tetragonal ordered YGa0.75Al0.25N2 [P-4] was studied in DFT (r2SCAN), where its calculated band gap equals 2.36 eV.
monoclinic Ge3Hf3N8 [Pm] was studied in HSE06@PBE, where its calculated band gap equals 2.63 eV.
trigonal InGa4AlN6 [P3m1] was studied in DFT (PBEsol), where its volume equals 11.9 Å³/atom.
Within DFT (PBEsol), rhombohedral GaAlO3 [R32] (-3.6% biaxial strain in the (11-20) plane, other dimensions held) is found to have an energy relative to the unstrained cell of 44.70 meV/atom and a mean in-plane stress, positive in tension of -22.99 GPa.
Within GFN1-xTB (tight binding), h-BN [P63/mmc] (-2.4% uniaxial strain along [11-20]) is found to have a volume of 9.1 Å³/atom. In the lab, unstrained BN (P63/mmc) shows a volume of 9.04 Å³/atom (diffraction).
SnGe [Imm2] (+3.6% uniaxial strain along [010], other dimensions held) was studied in DFT (r2SCAN), where its mean distance to the nearest neighbour equals 2.644 Å, its shortest distance from Sn to its first shell of neighbours equals 2.671 Å and its longest distance from Sn to its first shell of neighbours equals 2.808 Å.
Within DFT (PBE), monoclinic HfWO4 [Pc] (+2.4% shear strain between [001] and [010]) is found to have a calculated band gap of 0.00 eV.
monoclinic Sr4CuCoN4 [C2/m] (-0.5% biaxial strain in the (001) plane) was studied in DFT (r2SCAN), where its lattice constant a equals 13.05 Å, its lattice constant b equals 3.814 Å, its lattice constant c equals 7.623 Å, its density equals 4.843 g/cm³, its mean distance to the nearest neighbour equals 2.082 Å and its shortest distance from Co to its first shell of neighbours equals 1.668 Å.
monoclinic ordered Mg0.5Zn0.5O [Cm] (-1.5% biaxial strain in the (001) plane) was studied in DFT (PBEsol), where its mean electron mass equals 0.26 m_e.
Within PBE+D3, tetragonal Rb5PCl2 [P4/mmm] is found to have a mean electron mass of 0.24 m_e.
trigonal GaAlCO [P3m1] (at 10 GPa) was studied in DFT (PBEsol), where its lattice constant a equals 3.235 Å, its lattice constant c equals 4.966 Å, its density equals 4.600 g/cm³, its mean distance to the nearest neighbour equals 1.884 Å, its shortest distance from Al to its first shell of neighbours equals 1.895 Å and its longest distance from Al to its first shell of neighbours equals 1.918 Å.
tetragonal CuMn2InTe4 [I-42m] was studied in DFT (PBE), where its density equals 5.406 g/cm³, its mean distance to the nearest neighbour equals 2.660 Å, its lattice constant a equals 6.254 Å, its lattice constant c equals 12.54 Å and its mean distance from the Cu site to its 4 nearest neighbours equals 2.606 Å.